DFT results

According to r2SCAN+rVV10, MgAgPS4 in No. 33 has a volume of 21.5 Å^3/atom.
According to r2SCAN+rVV10, HfSc22EuTe12S24 in No. 25 has a volume of 25.1 Å^3/atom.
According to r2SCAN, Au4Li2Cs in No. 123 has a volume of 22.0 Å^3/atom.
At the r2SCAN level, Pd3Se8 in No. 148 shows a volume of 21.5 Å^3/atom.
At the r2SCAN level, GaZn2Ni4Ge in No. 123 shows a volume of 11.8 Å^3/atom.
At the r2SCAN level, Zr31CrO15N33 in No. 1 shows a volume of 13.0 Å^3/atom.
According to r2SCAN, Al4ScN5 in No. 160 has a volume of 10.8 Å^3/atom.
According to r2SCAN+rVV10, Al2Li3SbTe2Br2 in No. 119 has a volume of 27.5 Å^3/atom.
According to r2SCAN, HgNa2SiO4 in No. 7 has a volume of 14.0 Å^3/atom.
At the r2SCAN level, sodalite-type Al6Ca4O13 shows a volume of 14.8 Å^3/atom. Experiment gives it a volume of 15.12 Å³/atom (diffraction).
At the r2SCAN+rVV10 level, Al6TlZr6C9Sb2 in No. 164 shows a volume of 14.5 Å^3/atom.
According to PBEsol, Al23LuB48 in No. 166 has a volume of 8.6 Å^3/atom.
At the r2SCANh level, TiZr23O24N16 in No. 25 shows a volume of 14.1 Å^3/atom.
According to LDA, Zr3Si2 in No. 127 has a volume of 17.8 Å^3/atom.
At the r2SCAN level, NaCaBiMoO6 in Pna21 shows a volume of 15.8 Å^3/atom.
According to r2SCAN+rVV10, TaAg3Po4 in P-43m has a volume of 33.6 Å^3/atom.
According to r2SCAN, W2AlO6 in No. 136 has a volume of 10.3 Å^3/atom.
At the r2SCAN level, Lu2OF4 in No. 26 shows a volume of 12.3 Å^3/atom.
At the r2SCAN level, In2Ta3C2 in No. 194 shows a volume of 15.6 Å^3/atom.
According to r2SCAN, Nb9O25As in No. 82 has a volume of 13.5 Å^3/atom.
At the r2SCAN level, PtNb in No. 129 shows a volume of 16.5 Å^3/atom.
According to HSEsol, In15BeAs15Se in No. 8 has a volume of 26.9 Å^3/atom.
At the r2SCAN level, TcY3O7 in No. 20 shows a volume of 13.1 Å^3/atom.
At the r2SCAN+rVV10 level, BiSr4LiTe3 in No. 194 shows a volume of 34.6 Å^3/atom.
According to r2SCAN, MnP-type PdSi in Pnma has a volume of 14.8 Å^3/atom. Experiment gives it a volume of 14.51 Å³/atom (diffraction).
At the r2SCAN level, Ti2Hg4Te3S in No. 164 shows a volume of 28.4 Å^3/atom.
According to r2SCAN, Sc3Ti4WN8 in R-3m has a volume of 10.1 Å^3/atom.
According to HSEsol, Cd26AgSe26At in No. 8 has a volume of 28.3 Å^3/atom.
At the r2SCAN+rVV10 level, SbP4 in No. 12 shows a volume of 22.2 Å^3/atom.
At the r2SCAN+rVV10 level, VCsN2 in No. 227 shows a volume of 17.8 Å^3/atom.
At the SCAN level, Pb2Cu5Hf8 in No. 65 shows a volume of 19.1 Å^3/atom.
At the r2SCAN+rVV10 level, LaY2O4HSe in No. 166 shows a volume of 15.6 Å^3/atom.